Compound & Symmetry & System & Method & Remark & Result & observed \\
\hline
Te & Pm$\bar{3}$m & at 1.5 GPa & DFT-HSE06 & - & density of states within about 0.2 eV of the Fermi energy 0.490 states/eV per atom; ⟨v$_{F}$⟩ 17.67 10⁵ m/s & - \\
L12 Ir$_{3}$Ti & - & at 2 GPa & DFT-PBEsol & without LO-TO splitting & highest-frequency Γ mode without LO–TO splitting 224 1/cm & - \\
Al$_{2}$Pd$_{3}$ & I4/mmm & - & DFT-r2SCAN & - & unit-cell parameter a 3.048 Å; c-axis lattice parameter 15.38 Å; crystal density 8.670 g/cm³; nearest-neighbor distance averaged over all atoms 2.560 Å & - \\
GeS$_{2}$ & I$\bar{4}$2d & at 2 GPa & BEEF-vdW & - & atomic volume 23.3 Å^3/atom & GeS2 (I-42d) at ambient pressure: volume = 22.88 Å³/atom (diffraction) \\
PPt$_{5}$Zn & P4/mmm & - & PET-OMat-S (machine-learned potential) & without LO-TO splitting & highest-frequency Γ mode without LO–TO splitting 322 1/cm & - \\
Ag$_{2}$CoInPd & P3m1 & - & MACE-MPA-0 (machine-learned potential) & without LO-TO splitting & highest-frequency Γ mode without LO–TO splitting 191 1/cm & - \\
Ga$_{2}$NbRh$_{3}$ & P4/mmm & - & DFT (LDA) & doubtful: it includes the strain energy of another functional's geometry & ΔH$_{f}$ -0.63 eV per atom & - \\
HfTiMoZn & P4mm & - & DFT-r2SCAN & - & crystal density 9.485 g/cm³; nearest-neighbor distance averaged over all atoms 2.760 Å; unit-cell parameter a 3.296 Å; c-axis lattice parameter 6.249 Å; mean bond length between the Zn site and its 14 nearest neighbours 3.015 Å & - \\
CsH$_{2}$Po$_{2}$Rb & Amm2 & - & r2SCAN+SOC & - & density of states within about 0.4 eV of the Fermi energy 0.300 states/eV per atom & - \\
Cd$_{4}$MgSe$_{5}$ & I$\bar{4}$ & - & DFT-PBEsol & - & incompressibility 51 GPa & - \\
As$_{2}$BeGe$_{2}$P$_{2}$Zn & P1 & - & DFT-r2SCAN & - & atomic volume 19.8 Å^3/atom & - \\
TaNi6Al & P4/mmm & - & MACE-MPA-0 (machine-learned potential) & - & lowest zone-center optical phonon frequency (negative if imaginary) 126.9 1/cm & - \\
Ba2Eu2InGa3Al4 & I4mm & - & DFT-r2SCAN & - & ΔH$_{f}$ -0.46 eV per atom & - \\
GeK$_{2}$MgSe$_{4}$ & I$\bar{4}$2m & +3.6% biaxial strain in the (110) plane & DFT-r2SCAN & - & unit-cell parameter a 8.124 Å; c-axis lattice parameter 6.916 Å; crystal density 3.579 g/cm³; nearest-neighbor distance averaged over all atoms 2.675 Å; shortest bond length from Mg to its first coordination sphere 2.656 Å; maximum first-shell bond length around magnesium 2.659 Å & - \\
Hg$_{4}$S$_{5}$Zn & I$\bar{4}$m2 & - & SevenNet-0 (machine-learned potential) & - & lowest zone-center optical phonon frequency (negative if imaginary) 18.63 1/cm & - \\
Sc3Al2N5 & Immm & - & DFT-HSE06 & - & calculated lowest direct band-gap energy E$_{dir}$ 2.255 eV & - \\